First-principles data

DyCu2Sn2 in I4/mmm / BEEF-vdW / magnetization M 0.91 μ_B/atom
Ba3 Cr1 O9 Ta2 in C2/m / r²SCAN / magnetization M 0.27 μ_B/atom
Heusler MnCo2Si in Fm-3m, +2.4% biaxial strain in (001), no Poisson relaxation / PBEsol / magnetization M 1.25 μ_B/atom; vs measured: unstrained MnCo2Si (Fm-3m): saturation moment per atom = 1.195 μB (single crystal, 5 K, SQUID magnetometry)
Co13 Ti3 in P-6m2 / PBEsol / magnetization M 0.90 μ_B/atom
MnFe8Pt2Pd in Amm2, +2.25% shear strain between [001] and [010] / r²SCAN (remark: not the ground state) / magnetization M 2.39 μ_B/atom
Ba1 Fe1 La1 Nb1 O6 in Cm / PBEsol / magnetization M 0.40 μ_B/atom
calcite-type NiCO3, +2% axial strain along [1-100] at fixed cross-section / r²SCAN (remark: not the ground state) / magnetization M 0.40 μ_B/atom
V2CoNi2Si4 in P3m1 / MGGAC / magnetization M 0.17 μ_B/atom
Ir2 Mn1 V1 in P4/mmm / r²SCAN (remark: doubtful) / magnetization M 0.48 μ_B/atom
RbMnBi in P4/nmm / BEEF-vdW / magnetization M 0.00 μ_B/atom
LaMoO4 in I41/a / HSE06 / magnetization M 0.17 μ_B/atom
Cu3 Fe6 Ni2 Pd1 in P4/mmm / SCAN+rVV10 / magnetization M 1.57 μ_B/atom
BaLaMn2S5 in P4/mmm, +1.5% biaxial strain in the (001) plane / OFR2 / magnetization M 0.99 μ_B/atom
Ba1 Ca2 Cu1 O8 Si2 in P-3m1 / r²SCAN / magnetization M 0.07 μ_B/atom
Hf1 S4 V1 in I-4, ferromagnetic configuration / PBEsol / magnetization M 0.17 μ_B/atom
Cd3 Tm1 in Pm-3m / HISS / magnetization M 0.28 μ_B/atom
Nb2 S4 Te2 V1 in P3m1 / rev-vdW-DF2 / magnetization M 0.12 μ_B/atom
NpNi2Sn2 in I4/mmm / HLE17 / magnetization M 0.00 μ_B/atom
CoCuAl3 in I4mm, on the lattice of RuCuAl3 / PBEsol / magnetization M 0.04 μ_B/atom
Mn1 N2 Se2 in P-3m1, -3% (0001) biaxial strain / vdW-DF2 / magnetization M 0.53 μ_B/atom
In3 Mn1 Ni2 in P4/mmm, at 1.5 GPa / PBEsol / magnetization M 0.00 μ_B/atom
Ag1 Co8 Ni1 in P3m1 / LDA / magnetization M 1.29 μ_B/atom
L12 Fe3Ga in Pm-3m, +0.75% uniaxial strain along [111] / HISS (remark: doubtful: the cells may be in different spin or electronic states, so their differences needn't come from the stated change) / magnetization M 2.03 μ_B/atom
Ca3 Fe2 I2 O5 in I4/mmm / HSE06 / magnetization M 0.83 μ_B/atom
Co3 Mn1 Pd1 in Imm2, -1.2% (010) biaxial strain / PBEsol (remark: doubtful) / magnetization M 0.52 μ_B/atom
Al1 Co5 Mo1 Pt1 in Amm2 / rSCAN (remark: doubtful) / magnetization M 0.64 μ_B/atom
Cr3 Ge1 in Fm-3m, +0.5% (111) biaxial strain / TASK / magnetization M 0.71 μ_B/atom
bunsenite (NiO), -0.8% (001) biaxial strain / revTPSS (remark: not the ground state) / magnetization M 0.98 μ_B/atom
Cd1 Fe6 Ga1 in P4/mmm / BEEF-vdW / magnetization M 1.83 μ_B/atom
Nb3Co2Al3 in P-62m / r2SCAN+rVV10 / magnetization M 0.28 μ_B/atom
C6 Fe1 Mn1 N6 Rb2 in Fm-3m / mBEEF / magnetization M 0.31 μ_B/atom
TiMn2Fe5 in I4/mmm, +3% biaxial strain in the (001) plane, other dimensions held / PBEsol (remark: doubtful: it relaxed to a cell whose proportions differ from the given one's by over 8%) / magnetization M 0.66 μ_B/atom